rhombohedral CdS<sub>2</sub>Se<sub>3</sub>Zn<sub>4</sub> (R3m)
functional: PET-OMat-S (machine-learned potential)
mean atomic volume: 23.4 Å^3/atom

scheelite LuNbO<sub>4</sub> (I4<sub>1</sub>/a)
functional: BEEF-vdW
mean atomic volume: 12.4 Å^3/atom

trigonal HgS<sub>4</sub>Zn<sub>3</sub> (P3m1), ε<sub>biax</sub> = -2% in the (0001) plane
functional: DFT (PBEsol)
effective mass of electrons: 0.13 m0

orthorhombic Ag<sub>2</sub>Te (Cmcm)
functional: PET-OMAD-S (machine-learned potential)
bulk modulus K: 27 GPa
observed: Ag2Te (monoclinic beta-Ag2Te, P21/c): bulk modulus 66.48 GPa (powder, 300 K, high-pressure XRD)

rhombohedral As<sub>6</sub>Ga<sub>7</sub>P (R3m)
functional: MACE-MPA-0 (machine-learned potential)
E<sub>form</sub>: -0.36 eV atom⁻¹

UMo6S8 (R-3)
functional: PET-OMat-S (machine-learned potential)
remark: without LO-TO splitting
highest-frequency Γ mode without LO–TO splitting: 416 cm-1

monoclinic C<sub>8</sub>H<sub>6</sub>S<sub>2</sub> (P2<sub>1</sub>/c), -1.5% uniaxial deformation along [001]
functional: r²SCAN+D3(BJ)
remark: doubtful
effective mass of electrons: 2.93 m0

rhombohedral Ag<sub>3</sub>Cu<sub>2</sub>In<sub>2</sub>Ni (R3m), at 15 GPa
functional: DFT (PBEsol)
mean atomic volume: 14.2 Å^3/atom

monoclinic Na<sub>2</sub>S<sub>4</sub>SiZn (Pc)
functional: r²SCANh
theoretical electronic band gap: 4.44 eV

Zr2Ti2CN3 (R3m), +1.2% uniaxial strain along [0001]
functional: v2-sregTM
density of electronic states g(E) within roughly 0.2 eV on either side of the Fermi level: 0.352 states/eV per atom

monoclinic Ag<sub>3</sub>Ga<sub>2</sub> (C2/m)
functional: MACE-MPA-0 (machine-learned potential)
remark: without LO-TO splitting
highest-frequency Γ mode without LO–TO splitting: 218 cm-1

tetragonal GeNi<sub>5</sub>Si (P4/mmm)
functional: r2SCAN meta-GGA
cell length a: 3.620 Å
cell length c: 6.134 Å
crystallographic density D<sub>x</sub>: 8.143 g/cm3
mean distance to the closest neighbouring atom: 2.327 Å

tetragonal AuIn<sub>3</sub>P<sub>2</sub>Te<sub>2</sub> (P-4m2)
functional: DFT (PBEsol)
mean atomic volume: 28.9 Å^3/atom

trigonal Ba<sub>2</sub>Li<sub>3</sub>NiSi<sub>2</sub> (P3m1)
functional: PBEsol+DMFT
largest long-lived d-shell local moment in the paramagnetic state: 0.112 Bohr magnetons
largest instantaneous d-shell magnetic moment: 0.935 Bohr magnetons
quasiparticle mass enhancement 1/Z: 1.180

monoclinic Cu<sub>4</sub>ScSr<sub>2</sub>YZn<sub>4</sub> (C2/m)
functional: DFT (PBEsol)
bulk modulus K: 58 GPa

Zn3Se2Te (I-4m2), +2% uniaxial strain along [100]
functional: PBE0-1/3
theoretical electronic band gap: 3.13 eV

DyNi2Pb (Fm-3m)
functional: DFT-LDA
net spin moment: 1.34 Bohr magnetons per atom

monoclinic C<sub>6</sub>H<sub>4</sub>Br<sub>2</sub>O<sub>2</sub>S (Pc)
functional: PBEsol+D3(BJ)
theoretical electronic band gap: 3.05 eV

orthorhombic Ge<sub>2</sub>Hf (Cmcm)
functional: PET-OMAD-S (machine-learned potential)
mean atomic volume: 17.4 Å^3/atom
observed: volume 18.03 Å³/atom (diffraction)

tetragonal F<sub>6</sub>HfNb (P4/mmm), P4/mmm configuration, 33% heteroatomic pairs
functional: DFT-LDA
remark: doubtful: it includes the strain energy of another functional's geometry
energy relative to the Fm-3m ordering: -4.234 meV per atom

rhombohedral Al<sub>7</sub>As<sub>2</sub>PSb<sub>4</sub> (R3m), at 6 GPa
functional: r2SCAN meta-GGA
harmonic mean of the directional hole effective masses: 0.306 m0

tetragonal CuFeGa<sub>2</sub>Ir<sub>2</sub>Ti<sub>2</sub> (P-4m2), ε<sub>biax</sub> = -1.5% in the (001) plane
functional: DFT (PBEsol)
cell length a: 4.236 Å
cell length c: 5.991 Å
crystallographic density D<sub>x</sub>: 11.41 g/cm3
mean distance to the closest neighbouring atom: 2.581 Å
smallest first-neighbour distance of titanium: 2.575 Å
maximum first-shell bond length around titanium: 3.018 Å

tetragonal HgLiTe<sub>2</sub>Tl (I-4m2)
functional: AM05
effective mass of electrons: 0.45 m0

tetragonal HfRb<sub>4</sub>S<sub>4</sub> (I-42m), at 1 GPa
functional: DFT (PBEsol)
theoretical direct gap E<sub>g</sub>,dir: 2.644 eV

hexagonal AlSe (P6<sub>3</sub>mc)
functional: r²SCAN+D3(BJ)
bulk modulus K: 31 GPa

trigonal PbSn<sub>2</sub>Te<sub>3</sub> (P-3m1)
functional: HSEsol
mean atomic volume: 31.7 Å^3/atom

rhombohedral C<sub>4</sub>Cl<sub>3</sub>CoO<sub>4</sub>Si (R3), at 4.5 GPa
functional: DFT-LDA
effective mass of electrons: 6.95 m0

trigonal Hf<sub>2</sub>SeTe<sub>5</sub>Zr (P3m1)
functional: HSE06+D3(BJ)
density of electronic states g(E) within roughly 0.2 eV on either side of the Fermi level: 0.114 states/eV per atom

tetragonal GeO<sub>4</sub>Sr<sub>2</sub> (I4/mmm)
functional: r2SCAN meta-GGA
E<sub>form</sub>: -2.71 eV atom⁻¹

tetragonal Au2AlAsSe4 (I-4)
functional: r2SCAN meta-GGA
remark: doubtful
effective mass of electrons: 0.56 m0

trigonal AuCu<sub>2</sub>InSn<sub>4</sub> (P-3m1)
functional: SOGGA
density of electronic states g(E) within roughly 0.2 eV on either side of the Fermi level: 0.440 states/eV per atom

orthorhombic B<sub>6</sub>Nb<sub>5</sub> (Cmmm), ε<sub>biax</sub> = +1% in the (001) plane
functional: r2SCAN meta-GGA
mean atomic volume: 10.9 Å^3/atom